| formula | space group | case | theory | result | expt. |
|---|---|---|---|---|---|
| TaW3 | Fm-3m | - | r²SCAN | shear modulus 125 GPa; Young's modulus (Y) 329 GPa | - |
| AcCu3O4 | Pm-3n | - | r²SCAN | atomic volume 12.5 Å^3/atom | - |
| NaHg2InS4 | I-4 | - | r2SCAN+rVV10 | net spin moment 0.00 μB/atom | - |
| In4SbAsP2 | I-4 | - | r2SCAN+rVV10 | formation enthalpy -0.30 eV per atom | - |
| Zr3AsN3(2-1-11) | P-31m | - | r²SCAN | vacuum work function 4.80 eV | - |
| Lu2O2(CO3) (lutetium oxycarbonate) | Cmcm | - | r²SCAN | formation enthalpy -3.00 eV per atom | - |
| layered LiCrO2 | R-3m | - | HSE06 | maximum on-site magnetic moment 2.43 μB; magnetic polarization J 0.00 T; min(E_non-FM) − EFM -49 meV per magnetic atom | ordered moment = 2.68 μB (for Cr, give or take 0.13) |
| Sr4Ag2O5 | C2/m | - | HSE06 | formation enthalpy -2.00 eV per atom | - |
| NbRuB | Pmma | - | r²SCAN | shear modulus 146 GPa; Young's modulus (Y) 375 GPa | - |
| TiCo5(112) | P4/mmm | - | r²SCAN | vacuum work function 4.52 eV | - |
| CaSiF6 (calcium hexafluorosilicate) | P4_2/mcm | - | a hybrid's calculation of manganese's light (HSE06 ΔSCF on r2SCAN+U's structure, scaled to measurement) | luminescence energy of divalent manganese 2.52 eV | - |
| ScAuGe | F-43m | (100) surface | r²SCAN | vacuum work function 3.94 eV | - |
| TiAlSi | Cmcm | - | r²SCAN | calculated Eg 0.00 eV | - |
| trirutile-type nickel antimonate | - | - | r2SCAN+U | bulk modulus B 202 GPa | - |
| Pd5AgBe4 | P4/mmm | - | r²SCAN | formation enthalpy -0.51 eV per atom | - |
| Pd3Se6S2 | R-3 | - | r2SCAN+rVV10 | bulk modulus B 68 GPa | - |